Formula & Space group & Case & Method & Remark & Result & observed \\
\hline
ferroelectric orthorhombic zirconium(IV) oxide & - & (001) biaxial strain, ε = -2% & PBEsol & - & energy relative to the unstrained cell 12.94 meV/atom; mean in-plane stress, positive in tension -9.429 GPa & - \\
cobalt(II) tantalate & P4$_2$/mnm & - & PBEsol & - & formation energy -2.4 eV per atom & - \\
GeSi2O6 & C222 & - & rSCAN & - & calculated band gap 5.3 eV & - \\
RuCo3Si4 & R3 & +2% biaxial strain in the (0001) plane, other dimensions held & PBE & - & net magnetic moment 0.1 μB per atom & - \\
Fe3Pd5 & Pmm2 & - & PW91 & - & net magnetic moment 1.3 μB per atom & - \\
MgB$_2$Cl$_8$ & P$\bar{3}$m1 & cell parameters taken from MgB$_2$Br$_8$ & PBEsol+D3 & doubtful & hole mass (harmonic mean over directions) 5.834 m_e & - \\
MnAu intermetallic & Pm$\bar{3}$m & uniaxial strain ε = -0.5% along [001] & PET-OMat-S (machine-learned potential) & - & volume 17 Å³ per atom & - \\
ZnSnCl$_6$ (zinc tin chloride) & - & atomically thin sheet, cell parameters taken from ZnGeCl$_6$ & PBEsol & doubtful & hole mass (harmonic mean over directions) 1.920 m_e & - \\
ordered Ge$_{0.125}$Si$_{0.875}$ & P$\bar{4}$3m & - & PBE & without LO-TO splitting & highest zone-center phonon frequency 490 cm⁻¹ & - \\
Hf3GeO8 & Amm2 & - & PBEsol & - & formation energy -3.1 eV per atom & - \\
Pt$_2$WGa intermetallic & Fm$\bar{3}$m & - & WC & - & volume 15 Å³ per atom & - \\
ordered InAs$_{0.75}$P$_{0.25}$ & P$\bar{4}$3m & - & HSE06 & - & calculated smallest direct gap 0.378 eV & - \\
VZrS$_2$Se$_2$ & - & atomically thin sheet & LDA & - & density of states within about 0.2 eV of the Fermi level 0.633 states/eV per atom; spin polarisation near the Fermi level 66.08 %; largest spin moment on one atom 0.902 μB & - \\
delafossite AuAlO$_2$ & R$\bar{3}$m & - & PBEsol & - & volume 11 Å³ per atom & - \\
ordered LiCl$_{0.8}$Br$_{0.2}$ & I4/mmm & at 12 gigapascals & r²SCAN+rVV10 & - & mean electron effective mass 0.41 electron masses & - \\
AlCu intermetallic & P$\bar{6}$m2 & - & EAM (force field) & - & lowest optical phonon at the zone centre (negative if imaginary) 158.6 cm⁻¹ & - \\
IrNi3Ge2Si2 & Pm & - & PBEsol & - & volume 13 Å³ per atom & - \\
InGa$_3$Al$_2$P$_6$ (indium gallium aluminum phosphide) & Pm & - & HSE06@PBE & - & calculated smallest direct gap 2.243 eV & - \\
vacancy-ordered double perovskite caesium hexachlorogermanate & Fm$\bar{3}$m & - & PBE & without LO-TO splitting & highest zone-center phonon frequency 282 cm⁻¹ & - \\
RbN$_2$ (rubidium nitride) & I4/mmm & (100) biaxial strain, ε = -1.5% & LDA & - & lowest optical phonon at the zone centre (negative if imaginary) 188.8 cm⁻¹ & - \\
strontium aluminum niobate & I4/m & - & PBEsol & - & volume 12 Å³ per atom & - \\
MgCo$_3$Ge$_2$O$_8$ & P$\bar{3}$m1 & - & PBE+U & - & net magnetic moment 0.0 μB per atom & - \\
BaTiGe (barium titanium germanide) & P4/nmm & - & PBE & - & density of states within about 0.2 eV of the Fermi level 1.407 states/eV per atom & - \\
tantalum monoarsenide & I4$_1$md & - & PBE & without LO-TO splitting & highest zone-center phonon frequency 250 cm⁻¹ & highest zone-centre phonon 260.9 cm⁻¹ (non-centrosymmetric body-centred tetragonal, single crystal, 300 K, polarized Raman scattering) \\